First-principles data

[r2SCAN] cubic CeLuCo4 (space group No. 216): largest atomic moment = 1.32 μB, magnetisation = 0.39 T, size of the spin polarisation at Fermi level = 42 %
[r2SCAN] EuBN (space group Cmcm): largest atomic moment = 6.41 μB, magnetisation = 0.00 T, size of the spin polarisation at Fermi level = 0.0 %, lead of parallel spins over the best other order = -19 meV per magnetic atom
[r2SCAN] tetragonal CoHg2 (space group No. 123): largest atomic moment = 1.75 μB, magnetisation = 0.00 T, size of the spin polarisation at Fermi level = 0.0 %, lead of parallel spins over the best other order = -15.5 meV per magnetic atom
[r2SCAN] δ-TiH2 (space group Fm-3m) (remark: the magnetic order is undecided): largest atomic moment = 0.15 μB, magnetisation = 0.13 T, size of the spin polarisation at Fermi level = 12 %, lead of parallel spins over the best other order = 2 meV per magnetic atom
[r2SCAN] hexagonal Hf6FeSb2 (space group No. 189) (remark: the magnetic order is undecided): largest atomic moment = 1.68 μB, magnetisation = 0.09 T, size of the spin polarisation at Fermi level = 26 %, lead of parallel spins over the best other order = 2 meV per magnetic atom
[r2SCAN] hexagonal Fe3Sn: largest atomic moment = 2.78 μB, magnetisation = 1.64 T, size of the spin polarisation at Fermi level = 33 %, lead of parallel spins over the best other order = 49 meV per magnetic atom; vs experiment: ordered moment 2.2 μB (for Fe, saturation magnetisation), saturation magnetisation 1.48 T (300 K)
[r2SCAN] orthorhombic OsP3 (space group No. 62): largest atomic moment = 0.39 μB, magnetisation = 0.00 T, size of the spin polarisation at Fermi level = 0.0 %, lead of parallel spins over the best other order = -13 meV per magnetic atom
[r2SCAN] tetragonal LaHCl (space group No. 129): largest atomic moment = 0.16 μB, magnetisation = 0.00 T, size of the spin polarisation at Fermi level = 0.0 %, lead of parallel spins over the best other order = -5 meV per magnetic atom
[r2SCAN+U] alpha-Fe2O3 (space group No. 167): largest atomic moment = 3.89 μB, magnetisation = 0.00 T, lead of parallel spins over the best other order = -254 meV per magnetic atom; vs experiment: ordered moment 4.9 μB (α, for Fe, 4.2 K), saturation magnetisation 0.00276 T (hematite (α), weak parasitic ferromagnetism, approximate)
[r2SCAN+rVV10] tetragonal NaCrSe (space group No. 129): largest atomic moment = 3.71 μB, magnetisation = 0.00 T, lead of parallel spins over the best other order = -563 meV per magnetic atom
[r2SCAN] Ti3PO2 (space group P-3m1): largest atomic moment = 0.81 μB, magnetisation = 0.00 T, size of the spin polarisation at Fermi level = 0.0 %
[HSE06] Ca2IrH6 (space group Fm-3m): largest atomic moment = 0.07 μB, magnetisation = 0.04 T